According to PET-OMat-S (machine-learned potential), Ag1 C1 N1 Te1 (space group Pnnm, #58) has a volume of 28.6 Å³/atom.
According to r²SCAN+D3(BJ), Cs₂TeO₄ (cesium tellurate) (space group I4/mmm, #139) has a volume of 17.9 Å³/atom.
According to HSE06, MoO3 (space group Pbcm) has a volume of 14.1 Å³/atom. Measurements on MoO3 (Pnma) find a volume of 12.69 Å³/atom (diffraction).
At the r2SCAN level, Ag1 Hg1 P1 Se4 (space group Pc, #7) shows a volume of 25.5 Å³/atom.
According to PBEsol, NaAgBr2 (space group R-3m) has a volume of 24.4 Å³/atom.
According to PET-OMat-S (machine-learned potential), Ag2Rh5 (space group I4/mmm) has a volume of 15.1 Å³/atom.
At the PBEsol level, Cs1 P1 Zn1 (space group P6̄m2, #187) shows a volume of 27.1 Å³/atom.
At the mBEEF level, ordered BaS₀.₅Te₀.₅ (space group R3m, #160) shows a volume of 50.9 Å³/atom.
According to SOGGA, Hf4 Pt1 Rh1 (space group P4/mmm, #123) has a volume of 18.3 Å³/atom.
According to TM, Ag3 P11 (space group Cm, #8) has a volume of 19.9 Å³/atom. In experiments on it, the volume is 20.31 Å³/atom (diffraction).
According to PET-OMat-S (machine-learned potential), ordered Sr₀.₅Ca₀.₅O (space group P4/mmm, #123) has a volume of 16.0 Å³/atom.
According to PBEsol, Pb1 Se5 Sn4 (space group I4/m, #87) (at 2 GPa) has a volume of 25.9 Å³/atom.
According to PBEsol, ordered Ga₀.₇₅Al₀.₂₅P₀.₂₅As₀.₇₅ (space group R3m, #160) (+1.2% biaxial strain in the (11-20) plane) has a volume of 22.4 Å³/atom.
According to r2SCAN, Ba1 Cu1 Ga1 Sn2 (space group I4mm, #107) has a volume of 24.8 Å³/atom.
At the BLYP level, Cs2SrF4 (space group I4/mmm) (+0.5% biaxial strain in the (001) plane) shows a volume of 26.0 Å³/atom.
At the PBEsol level, La4SnS3 (space group I4/mmm) shows a volume of 27.0 Å³/atom.